Simulation summary

Within MACE-MPA-0+D3(BJ) (machine-learned potential), GeMg2O6Zr [Pmm2, No. 25] is found to have a volume per atom of 13.0 Å^3/atom.

Within DFT-r2SCAN, Ba2O6PbSn [P4/mmm, No. 123] (+1% strain applied along the [110] axis) is found to have a ΔE vs. the undeformed cell of 0.897 meV per atom and a uniaxial stress (tension positive) of 2.158 GPa.

Within PET-OMAD-S (machine-learned potential), Ir3Ni2RuSi3 [P3m1, No. 156] (-2% strain applied along the [0001] axis) is found to have a volume per atom of 13.9 Å^3/atom.

Within DFT-PBEsol, manganese aluminum boride MAB phase is found to have an E_form of -0.54 eV per atom.

GaIn3Te4 [I422, No. 97] (+3% equibiaxial strain in (110)) was studied in DFT-r2SCAN, where its theoretical minimum direct band gap equals 0.597 eV.

HfNbO6Sr2 [P4/mmm, No. 123] was studied in SevenNet-l3i5 (machine-learned potential), where its E_form equals -3.04 eV per atom.

HgTe [P3221] (at 2 GPa) was studied in PBE0@PBE, where its theoretical minimum direct band gap equals 1.644 eV. Experimentally, HgTe (F-43m) at ambient pressure has a band gap of 0 eV (a semimetal, at an unstated temperature).

InN6Sc5 [P-3m1, No. 164] was studied in DFT (LDA), where its lattice parameter a equals 3.161 Å, its c-axis lattice parameter equals 15.37 Å, its D_calc equals 5.288 g cm⁻³ and its mean nearest-neighbour (NN) spacing equals 2.221 Å.

Within DFT-PBEsol, a 2D form of BiSb3Se3Te3 (+1% in-plane uniaxial strain perpendicular to the shortest lattice vector) (remark: doubtful) is found to have an IP of 5.53 eV.

Within MS2, CoMgO2 [Pmmm, No. 47] (lattice fixed to that of CdCoO2) is found to have a maximum local spin moment of 2.654 Bohr magnetons.

TiO2-II [Pbcn] was studied in vdW-DF-C09, where its volume per atom equals 10.2 Å^3/atom. Experimentally, TiO2 (P42/mnm) has a volume of 10.41 Å³/atom (diffraction).

Within GLLB-SC, AsO4P [Pnma, No. 62] (-1% equibiaxial strain in (100)) is found to have a harmonic average of the effective mass of holes over crystal directions of 2.542 m₀.

Within DFT-r2SCAN, Cd4O5Zn [I4/mmm, No. 139] (remark: doubtful) is found to have a D(E) averaged from about 0.2 eV below to about 0.2 eV above EF of 0.019 states/eV per atom.

In3Ga2AlP6 [C2] was studied in DFT (LDA), where its harmonic average of the effective mass of holes over crystal directions equals 0.182 m₀.

2H-tin disulfide [P-3m1, No. 164] (under 4.5 GPa pressure) was studied in DFT (LDA), where its theoretical minimum direct band gap equals 1.287 eV. Experimentally, SnS2 (P-3m1) at ambient pressure has a smallest direct gap of 2.88 eV (optical measurement).

Within DFT-PBE, CsF6Pb2Tl [R3, No. 146] is found to have a volume per atom of 22.5 Å^3/atom.

Within PET-OMat-S (machine-learned potential), Al2Cu4Ni [R3m, No. 160] (remark: without LO-TO splitting) is found to have a maximum zone-center phonon frequency (no LO-TO splitting) of 339 cm^-1.

HfS6TaV [P3m1, No. 156] (+2% strain applied along the [1-100] axis) was studied in PW91, where its D(E) averaged from about 0.2 eV below to about 0.2 eV above EF equals 0.360 states/eV per atom, its spin polarization near the Fermi level equals 41.79 % and its maximum local spin moment equals 1.104 Bohr magnetons.

Within r²SCAN+rVV10, BP (boron phosphide) [Fmm2, No. 42] is found to have a theoretical minimum direct band gap of 1.021 eV. In experiments on BP (F-43m), the smallest direct gap is 4.25 eV (film, photo- and electroreflectance).

Within AM05+SOC, CSi5 [P3m1, No. 156] is found to have a theoretical band-gap energy of 0.00 eV.

Mo5N8W3 [Cm, No. 8] (-1% equibiaxial strain in (001)) was studied in DFT-PBEsol, where its d_max from W to its first coordination shell equals 2.195 Å and its strain perpendicular to the (001) plane equals 0.635 %.

Within rev-vdW-DF2, Cd3Mg2S4Se [Imm2, No. 44] is found to have a theoretical band-gap energy of 0.37 eV.

Within DFT-PBEsol, AgLi7O4 [R-3m, No. 166] is found to have an E_form of -1.43 eV per atom.

Within DFT-r2SCAN, zincblende gallium antimonide (+2.4% equibiaxial strain in (110)) (remark: without LO-TO splitting) is found to have a maximum zone-center phonon frequency (no LO-TO splitting) of 216 cm^-1. In experiments on unstrained GaSb (zinc blende, F-43m), the highest zone-centre phonon is 225.6 cm⁻¹ (Raman scattering).

A 2D form of Mo2S5Se3W2 (+1.2% in-plane uniaxial strain perpendicular to the shortest lattice vector) was studied in Stillinger-Weber (force field), where its ΔE vs. the undeformed cell equals 1.417 meV per atom and its uniaxial stress (tension positive) equals 1.278 N/m.

Within PET-MAD-S 1.6 (machine-learned potential), Al3As2B3N4 [P3m1, No. 156] (remark: doubtful: it includes the strain energy of another functional's geometry) is found to have an E_form of -0.14 eV per atom.

TaN (tantalum nitride) [P6_3/mmc, No. 194] was studied in DFT-PBE, where its D(E) averaged from about 0.2 eV below to about 0.2 eV above EF equals 0.169 states/eV per atom.

Within PW91, BaO6PbTi2 [Pmm2, No. 25] (under +4.5% shear between [001] and [010]) (remark: doubtful) is found to have a harmonic average of the effective mass of holes over crystal directions of 1.058 m₀.

WTiS3Te [P3m1] was studied in PBE+D3(BJ), where its volume per atom equals 19.2 Å^3/atom.

Within DFT-PBEsol, a 2D form of HgS2SbSe (in-plane strain: +1.6%, biaxial) is found to have an EA of 4.83 eV.

Within DFT-r2SCAN, vacancy-ordered double perovskite Rb2TiCl6 [Fm-3m] is found to have a volume per atom of 27.8 Å^3/atom. In experiments on it, the volume is 27.13 Å³/atom (diffraction).

Within DFT-r2SCAN, Pb2Ti2P3Cl3 [P-6m2] (at 1 GPa) is found to have a volume per atom of 20.6 Å^3/atom.